{"compound": "monoclinic ZrTaGe2Si2", "space_group": "C2", "method": "SevenNet-0 (machine-learned potential)", "mean atomic volume [Å³/atom]": 16.4}
{"compound": "cubic BaHg", "space_group": "Pm-3m", "method": "PBEsol", "mean atomic volume [Å³/atom]": 34.0}
{"compound": "hcp Tl", "method": "LDA", "mean atomic volume [Å³/atom]": 27.9, "experimental value": "volume = 28.57 Å³/atom (297 K, diffraction)"}
{"compound": "orthorhombic Ba3ZrSn2O9", "space_group": "Cmmm", "method": "MACE-MPA-0+D3(BJ) (machine-learned potential)", "mean atomic volume [Å³/atom]": 14.6}
{"compound": "tetragonal GeHgSTe", "space_group": "P4/mmm", "method": "r2SCAN+SOC", "mean atomic volume [Å³/atom]": 24.4}
{"compound": "monoclinic FePdAs2Se2", "space_group": "P2_1", "system": "at 2.5 GPa", "method": "LDA", "mean atomic volume [Å³/atom]": 16.4}
{"compound": "rhombohedral CoNiSi4", "space_group": "R-3m", "method": "PBE", "mean atomic volume [Å³/atom]": 13.2}
{"compound": "Al3GaP4", "space_group": "P-43m", "system": "+1.5% uniaxial strain along [001]", "method": "PET-OMat-S (machine-learned potential)", "mean atomic volume [Å³/atom]": 21.0}
{"compound": "Au2PbPAs", "space_group": "Amm2", "method": "PBE", "mean atomic volume [Å³/atom]": 23.4}
{"compound": "monoclinic Mn2Ni4ZnGe", "space_group": "C2/m", "method": "MACE-MPA-0 (machine-learned potential)", "mean atomic volume [Å³/atom]": 12.1}
{"compound": "antifluorite Li2Te", "system": "under uniaxial strain of +2.25% in the [001] direction", "method": "PBE", "mean atomic volume [Å³/atom]": 23.3, "experimental value": "unstrained Li2Te (Fm-3m): volume = 22.93 Å³/atom (diffraction)"}
{"compound": "trigonal SnC5Si2", "space_group": "P3m1", "method": "PBE", "mean atomic volume [Å³/atom]": 11.1}
{"compound": "L12 PtNi3", "space_group": "Pm-3m", "method": "EAM (force field)", "mean atomic volume [Å³/atom]": 11.4}
{"compound": "V3CB2", "space_group": "Amm2", "method": "PET-OMAD-S (machine-learned potential)", "mean atomic volume [Å³/atom]": 9.5}
{"compound": "trigonal Ga2NP", "space_group": "P3m1", "system": "at 5 GPa", "method": "PET-MAD-S 1.6 (machine-learned potential)", "mean atomic volume [Å³/atom]": 15.0}
{"compound": "orthorhombic LaInO3", "space_group": "Pnma", "system": "+1% (001) biaxial strain", "method": "PBE", "mean atomic volume [Å³/atom]": 14.6, "experimental value": "unstrained LaInO3 (Pnma): volume = 13.97 Å³/atom (295 K, diffraction)"}
{"compound": "rhombohedral Li2TaNbO6", "space_group": "R3", "system": "at 2 GPa", "method": "MACE-MPA-0+D3(BJ) (machine-learned potential)", "mean atomic volume [Å³/atom]": 10.5}
{"compound": "tetragonal TlAl2P3", "space_group": "I-4m2", "method": "PET-OMat-S (machine-learned potential)", "mean atomic volume [Å³/atom]": 23.0}
{"compound": "orthorhombic In2AlPSb2", "space_group": "Imm2", "method": "PBEsol", "mean atomic volume [Å³/atom]": 29.4}
{"compound": "trigonal In2AlSb2As", "space_group": "P3m1", "system": "+2.4% (0001) biaxial strain", "method": "PET-MAD-S 1.6 (machine-learned potential)", "mean atomic volume [Å³/atom]": 31.8}
{"compound": "cubic SrPb3", "space_group": "Pm-3m", "method": "PET-OMAD-S (machine-learned potential)", "mean atomic volume [Å³/atom]": 30.2, "experimental value": "SrPb3 (P4/mmm): volume = 30.84 Å³/atom (diffraction)"}
{"compound": "8H-SiC", "space_group": "P63mc", "system": "+0.8% uniaxial strain along [1-100]", "method": "PBE", "mean atomic volume [Å³/atom]": 10.6, "experimental value": "unstrained SiC (8-layer polytype, P63mc): volume = 10.34 Å³/atom (diffraction)"}
{"compound": "rhombohedral ordered PbSe0.5Te0.5", "space_group": "R-3m", "method": "SevenNet-l3i5 (machine-learned potential)", "mean atomic volume [Å³/atom]": 32.7}
{"compound": "trigonal ordered Mg0.375Zn0.625O", "space_group": "P3m1", "system": "under uniaxial strain of +1% in the [1-100] direction", "method": "PBEsol", "mean atomic volume [Å³/atom]": 11.9}
{"compound": "orthorhombic Li2MnFeF7", "space_group": "Imm2", "method": "PBE+U", "mean atomic volume [Å³/atom]": 13.2}
{"compound": "tetragonal Li2HgSiTe4", "space_group": "I-42m", "method": "PBEsol", "mean atomic volume [Å³/atom]": 29.7}
{"compound": "monoclinic Co3NiGe2", "space_group": "Pm", "method": "MACE-MPA-0 (machine-learned potential)", "mean atomic volume [Å³/atom]": 11.6}
{"compound": "monoclinic K2CuF4", "space_group": "P2_1/c", "method": "CHGNet 0.3.0 (machine-learned potential)", "mean atomic volume [Å³/atom]": 17.5, "experimental value": "K2CuF4 (I4/mmm): volume = 15.64 Å³/atom (diffraction)"}
{"compound": "monoclinic GaAl2N3", "space_group": "Cm", "method": "PET-MAD-S 1.6 (machine-learned potential)", "mean atomic volume [Å³/atom]": 10.7}
{"compound": "bcc As", "system": "at 0.5 GPa", "method": "WC", "mean atomic volume [Å³/atom]": 18.2, "experimental value": "As (R-3m) at ambient pressure: volume = 21.30 Å³/atom (4 K, diffraction)"}
{"compound": "tetragonal WMo5", "space_group": "P4/mmm", "system": "under uniaxial strain of -2.4% in the [001] direction", "method": "PBEsol", "mean atomic volume [Å³/atom]": 15.2}
{"compound": "tetragonal Pb3ZrTi2O9", "space_group": "P4mm", "system": "under uniaxial strain of +3% in the [110] direction", "method": "PBE", "mean atomic volume [Å³/atom]": 14.1}